First-principles data

crystal & symmetry & case & method & volume [Å³/atom] & lab value \\
\hline
VHfTa₂C₂ & Amm2 & at 6 GPa & LDA & 12.7 & - \\
ordered Ta₀.₅Nb₀.₅P & P6̄ & - & GGA-PBE & 18.2 & - \\
3R-tungsten(IV) sulfide & R3m & - & optB88-vdW & 18.3 & volume = 17.74 Å³/atom (diffraction) \\
BiGaN2 & P3m1 & - & SevenNet-0 (machine-learned potential) & 15.8 & - \\
CrCoP & Pnma & - & CHGNet 0.3.0 (machine-learned potential) & 11.2 & - \\
RuCoPdSi₆ & P3m1 & - & GGA-PBE & 14.7 & - \\
Pb₂ZrTiO₆ (lead zirconate titanate 50/50) & I4/m & +2.4% biaxial strain in the (001) plane & GGA-PBEsol & 13.4 & - \\
B1 vanadium(IV) carbide & - & +0.8% biaxial strain in the (001) plane & r²SCAN & 9.0 & unstrained VC (Fm-3m): volume = 9.14 Å³/atom (diffraction) \\
MgCd3Te4 & P3m1 & +3% uniaxial strain along [11-20] & MACE-MPA-0 (machine-learned potential) & 36.6 & - \\
YNi & Pm-3m & - & GGA-PBE & 19.4 & YNi (Pnma): volume = 20.34 Å³/atom (diffraction) \\
Pb4SSeTe2 & Pmmm & - & PET-OMat-S (machine-learned potential) & 32.2 & - \\
parascandolaite (potassium trifluoromagnesate) & - & - & LDA & 12.2 & volume = 12.67 Å³/atom (diffraction) \\
La2ScTiO6 & P4/mmm & - & GGA-PBE & 13.0 & - \\
NiPt & P6̄m2 & - & GGA-PBEsol & 13.1 & - \\
L12 Ni3Fe & Pm-3m & - & optB88-vdW & 11.1 & volume = 11.14 Å³/atom (diffraction) \\
SnSi4Ge5 & Cm & - & SevenNet-l3i5 (machine-learned potential) & 23.2 & - \\
CuInCl₄ & Cmmm & at 6 GPa & SCAN & 20.4 & - \\
ordered Cd₀.₅Zn₀.₅Se & P3m1 & - & MACE-MPA-0 (machine-learned potential) & 26.8 & - \\
Dy₂Pt₂Ni₃Sn₃ & Ibam & - & GGA-PBE & 19.4 & - \\
ordered MoSe₁.₅Te₀.₅ & P3̄m1 & - & optB86b-vdW & 21.6 & - \\
Rb₃CrGe₂O₇ & P6₃/mmc & - & PBE+U & 16.0 & - \\
TaW₂B₆ & P6/mmm & - & GGA-PBEsol & 8.8 & - \\
C₃Si₅ & P3m1 & - & PET-OMAD-S (machine-learned potential) & 12.1 & - \\
Sc₄AlBN₆ & P3m1 & - & r²SCAN & 12.5 & - \\
ordered CdSe₀.₅Te₀.₅ & P4̄m2 & - & PBE+D3 & 31.3 & - \\
BiTaO₄ (bismuth orthotantalate) & Cmmm & - & GGA-PBEsol & 14.1 & BiTaO4 (Pnna): volume = 13.72 Å³/atom (diffraction) \\
BaTaAsO₂ & P4/mmm & - & r²SCAN & 18.0 & - \\
ScGaO₃ & Pnma & - & MACE-MPA-0 (machine-learned potential) & 10.4 & - \\
Li₈GeO₆ & P6₃cm & - & LDA & 8.8 & volume = 9.37 Å³/atom (diffraction) \\
WC-type hafnium(III) nitride & - & - & GGA-PBE & 12.0 & HfN (Fm-3m): volume = 11.53 Å³/atom (diffraction) \\
PbSnSTe & R3m & - & revPBE & 31.4 & - \\
NaCl-type aluminum monophosphide & - & - & r²SCAN & 16.0 & - \\